First-principles data

When CdPbSe2 in P-6m2 is calculated with PBE+D3(BJ), the average volume per atom is 33.4 Å3/atom.
We ran SevenNet-0 (machine-learned potential) on BaO6PbZr2 in Amm2 and found that its average volume per atom is 15.3 Å3/atom.
When ordered W0.25Mo0.75N in P-3m1 is calculated with PET-OMat-S (machine-learned potential), the average volume per atom is 10.1 Å3/atom.
We ran MACE-MPA-0 (machine-learned potential) on IrMnNbNi in Pmm2 (uniaxial strain ∥ [100]: -0.5%) and found that its average volume per atom is 14.3 Å3/atom.
When 33R-SiC in R3m is calculated with PET-OMAD-S+D3(BJ) (machine-learned potential), the average volume per atom is 10.2 Å3/atom. When SiC (P3m1) is measured, the volume is 10.35 Å³/atom (diffraction).
When MnPd4Rh in Pnma is calculated with DFT (PBE), the average volume per atom is 14.8 Å3/atom.
When L21 AlNbRu2 (at p = 4.5 GPa) is calculated with DFT (PBE), the average volume per atom is 14.6 Å3/atom. When AlNbRu2 (Fm-3m) at ambient pressure is measured, the volume is 14.43 Å³/atom (diffraction).
When Ba2LaCu3O7 in Pmmm is calculated with DFT (PBEsol), the average volume per atom is 13.5 Å3/atom.
We ran DFT (PBE) on RuAl2 in I4/mmm and found that its average volume per atom is 14.1 Å3/atom.
When β-Zr in Im-3m (at p = 0.5 GPa) is calculated with EAM (force field), the average volume per atom is 22.7 Å3/atom. As measured, Zr (Im-3m) at ambient pressure has a volume of 23.72 Å³/atom (diffraction).
When C4Cr3Nb in C2/m (spin polarization neglected) is calculated with DFT (PBE), the average volume per atom is 9.2 Å3/atom.
We ran PET-OMAD-S (machine-learned potential) on BiTi3 in P6_3/mmc ((0001) biaxial strain, ε = -2%) and found that its average volume per atom is 17.6 Å3/atom.
We ran PET-OMat-S (machine-learned potential) on ReV2W in Fm-3m and found that its average volume per atom is 14.3 Å3/atom.
We ran r2SCAN meta-GGA on ordered HfGe0.5Si0.5S in P-4m2 and found that its average volume per atom is 17.0 Å3/atom.
We ran DFT (PBEsol) on FeNiPt2 in Cmmm and found that its average volume per atom is 13.1 Å3/atom.
When BeLa2Sb2Se in P-6m2 is calculated with r2SCAN meta-GGA, the average volume per atom is 36.4 Å3/atom.